{"compound": "BeHg₃Te₄", "space_group": "P4̄3m", "method": "r2SCAN+rVV10", "volume [Å³/atom]": 31}
{"compound": "Ba2BiCl", "space_group": "R-3m", "method": "r2SCAN+rVV10", "volume [Å³/atom]": 40}
{"compound": "Bi₂BeK₄", "space_group": "R3̄m", "method": "r2SCAN+rVV10", "volume [Å³/atom]": 41}
{"compound": "HgNi", "space_group": "R3̄m", "lab value": "HgNi (P4/mmm): volume = 13.98 Å³/atom (diffraction)", "method": "r2SCAN meta-GGA", "volume [Å³/atom]": 16}